r2SCAN meta-GGA run on Pt3S2Se4 in P3m1, antimony replacing sulfur (Sb_S) (site 1 of 2), substituted fraction x = 1/8 finished: electronic density of states near the Fermi level (within about 0.4 eV) = 0.172 states/eV per atom
PBE+D3(BJ) run on ordered SnSSe0.5Te0.5 in P3m1, neutral tin vacancy defect (Vac_Sn) (next to 3 Se and 3 Te), -0.75% biaxial epitaxial strain on (0001) (ordered-phase indexing), 24-atom simulation cell, elemental phases as reference finished: defect formation enthalpy ΔHf = 1.82 eV
WC run on GeSi5 in P3m1, neutral germanium vacancy defect (Vac_Ge), 24-atom supercell, Ge-rich conditions (remark: doubtful: it includes the strain energy of another functional's geometry) finished: defect formation enthalpy ΔHf = 3.31 eV
r2SCAN+rVV10 run on NiAg3Cu4 in Cm (remark: doubtful) finished: spin polarisation in the vicinity of the Fermi level = -26.88 %, largest single-site spin moment (m_max) = 0.503 Bohr magnetons
r2SCAN+rVV10 run on LaAl2Ge2 in P-3m1 finished: electronic density of states near the Fermi level (within about 0.4 eV) = 0.343 states/eV per atom
DFT (PBEsol) run on ordered In0.5Ga0.5AlO3 in Cm finished: reciprocal of the direction-averaged inverse hole effective mass = 2.961 m0
rev-vdW-DF2 run on orthorhombic tin selenide in Pnma, nanosheet, 1-layer-thick film finished: ionization potential = 4.48 eV [lab value: SnSe (orthorhombic (GeS-type, Pnma)): ionisation energy 4.92 eV ((100) face, XPS secondary cut-off)]
LAK run on YLuTaNbO8 in P2 (remark: doubtful: it includes the strain energy of another functional's geometry) finished: formation energy referenced to the P2 phases of Lu2TaNbO8 and Y2TaNbO8 = 1.144 meV per atom